Simulation summary

KMnSe₂ (I4̄m2) was studied in DFT (PBEsol), where its density of states within about 0.2 eV of the Fermi level equals 0.400 states/eV per atom, its mean Fermi velocity equals 3.489 10⁵ m/s, its spin polarisation near the Fermi level equals 99.96 % and its largest spin moment on one atom equals 3.648 μB. Within BEEF-vdW, TiNi₆In (P4/mmm) (lattice fixed to that of VNi₆In) is found to have a density of states within about 0.2 eV of the Fermi level of 0.840 states/eV per atom. TiPdAl₅ (P4/mmm) was studied in DFT (LDA), where its density of states within about 0.2 eV of the Fermi level equals 0.502 states/eV per atom. CoPd₃ (P4/mmm) (-1% (001) biaxial strain) was studied in DFT (LDA), where its density of states within about 0.2 eV of the Fermi level equals 1.026 states/eV per atom, its spin polarisation near the Fermi level equals -42.46 %, its largest spin moment on one atom equals 1.897 μB, its energy relative to the unstrained cell equals 1.959 meV/atom and its mean in-plane stress, positive in tension equals -2.643 GPa. In experiments on unstrained CoPd3 (alloy, Fm-3m), the ordered moment is 2 μB (for Co, neutron diffuse scattering).